Simulation summary

We ran PET-OMAD-S+D3(BJ) (machine-learned potential) on Ga2AlPAs2 [I-4m2] (+1.5% uniaxial deformation along [100]) and found that its cell volume per atom is 21.4 Å3/atom.

When PbSn4S5 [I4/mmm] (ε_biax = +0.8% in the (001) plane) is calculated with WC, the cell volume per atom is 24.9 Å3/atom.

Measurements on VC (Fm-3m) find a volume of 9.14 Å³/atom (diffraction). We ran rSCAN on rock-salt VC [Fm-3m] and found that its cell volume per atom is 8.9 Å3/atom.

When Zn4S3Se [P3m1] (at 1.5 GPa) is calculated with CHGNet 0.3.0 (machine-learned potential), the cell volume per atom is 20.6 Å3/atom.

We ran rev-vdW-DF2 on TlSbPF [R3m] (+1.5% uniaxial strain along [1-100]) and found that its cell volume per atom is 23.8 Å3/atom.

When GaIn2BN4 [P3m1] is calculated with PET-OMAD-S (machine-learned potential), the cell volume per atom is 12.1 Å3/atom.

We ran MACE-MPA-0 (machine-learned potential) on Mg2ZnO3 [P-3m1] and found that its cell volume per atom is 9.8 Å3/atom.

Experimentally, Cu2O (Pn-3m) has a volume of 12.96 Å³/atom (diffraction). When cuprite (Cu2O) is calculated with DFT-LDA, the cell volume per atom is 12.2 Å3/atom.